Simulation summary

SevenNet-0 (machine-learned potential) gives Ga2In2AsP3 in R3m (under 1 GPa) (remark: without LO-TO splitting) a highest optical phonon frequency at Γ of 414 cm⁻¹.

DFT (PBEsol) predicts that Al2S3 in R-3 (remark: without LO-TO splitting) has a highest optical phonon frequency at Γ of 453 cm⁻¹.

r²SCAN+D3(BJ) predicts that K2PBr5 in I4mm (remark: without LO-TO splitting) has a highest optical phonon frequency at Γ of 394 cm⁻¹.

HSE06 hybrid DFT gives BiVZr in I4/mmm (lattice fixed to that of ZrVSb) (remark: without LO-TO splitting) a highest optical phonon frequency at Γ of 302 cm⁻¹.

DFT (PBEsol) gives Nb4N5 in I4/m ((001) biaxial strain, ε_∥ = +1.6%, ε_⊥ = 0) (remark: without LO-TO splitting) a highest optical phonon frequency at Γ of 629 cm⁻¹.

r2SCAN meta-GGA predicts that In3V4 in P6/mmm (lattice fixed to that of Ti4In3) (remark: doubtful; without LO-TO splitting) has a highest optical phonon frequency at Γ of 352 cm⁻¹.

MACE-MPA-0 (machine-learned potential) predicts that LiFeF6 in P312 (on the lattice of LiRuF6) (remark: without LO-TO splitting) has a highest optical phonon frequency at Γ of 488 cm⁻¹.

PET-MAD-S 1.6 (machine-learned potential) predicts that Cd2PbSSeTe in I4mm (remark: without LO-TO splitting) has a highest optical phonon frequency at Γ of 181 cm⁻¹.

PET-OMAD-S (machine-learned potential) gives AlMo2ZrN4 in P3m1 (remark: without LO-TO splitting) a highest optical phonon frequency at Γ of 876 cm⁻¹.

HSE06 hybrid DFT gives B2 RhAl in Pm-3m (+2% biaxial strain in the (111) plane) (remark: without LO-TO splitting) a highest optical phonon frequency at Γ of 300 cm⁻¹.

r2SCAN meta-GGA gives CaRbH2F in P4/mmm (uniaxial [100] strain of +0.8%) (remark: without LO-TO splitting) a highest optical phonon frequency at Γ of 1151 cm⁻¹.

rVV10 gives SnHfS2Te2 in P3m1 (uniaxial [11-20] strain of +1%) (remark: without LO-TO splitting) a highest optical phonon frequency at Γ of 274 cm⁻¹.

PET-MAD-S 1.6 (machine-learned potential) gives AlIn6P7 in I-4m2 (remark: without LO-TO splitting) a highest optical phonon frequency at Γ of 415 cm⁻¹.

rVV10 gives Mo2VWS8 in P-6m2 (remark: without LO-TO splitting) a highest optical phonon frequency at Γ of 440 cm⁻¹.

r2SCAN meta-GGA gives NbRbO3 in R3m (lattice fixed to that of KNbO3) (remark: without LO-TO splitting) a highest optical phonon frequency at Γ of 580 cm⁻¹.

DFT (PBEsol) gives BaFBr in P-6m2 (remark: without LO-TO splitting) a highest optical phonon frequency at Γ of 269 cm⁻¹.

r2SCAN meta-GGA predicts that In2Ag2Se3S in Pm (uniaxial [010] strain of +1%) (remark: without LO-TO splitting) has a highest optical phonon frequency at Γ of 341 cm⁻¹.

DFT (PBEsol) predicts that Ga3NAs2 in P3m1 ((10-10) biaxial strain, ε_∥ = +2.4%, ε_⊥ = 0) (remark: without LO-TO splitting) has a highest optical phonon frequency at Γ of 540 cm⁻¹.

r2SCAN meta-GGA gives LuLiC2O6 in R-3 (+2.4% [0001] uniaxial strain, lateral dimensions fixed) (remark: without LO-TO splitting) a highest optical phonon frequency at Γ of 1442 cm⁻¹.

r2SCAN meta-GGA predicts that In2CdMg9 in P-3m1 (remark: without LO-TO splitting) has a highest optical phonon frequency at Γ of 269 cm⁻¹.

rVV10 gives In4Se3S in R3m (under 2 GPa) (remark: without LO-TO splitting) a highest optical phonon frequency at Γ of 259 cm⁻¹.

r2SCAN meta-GGA gives orthorhombic TaLaO4 (remark: without LO-TO splitting) a highest optical phonon frequency at Γ of 828 cm⁻¹. In experiments on TaLaO4 (P21/c), the highest zone-centre phonon is 832 cm⁻¹ (polycrystal, 97.5% dense, infrared reflectivity fit).

DFT (PBEsol) predicts that MnCuGdGe2 in I-4m2 (-1.2% (100) biaxial strain) (remark: without LO-TO splitting) has a highest optical phonon frequency at Γ of 277 cm⁻¹.

SevenNet-0 (machine-learned potential) predicts that La3As2Se in Immm (lattice fixed to that of La3As2S) (remark: without LO-TO splitting) has a highest optical phonon frequency at Γ of 163 cm⁻¹.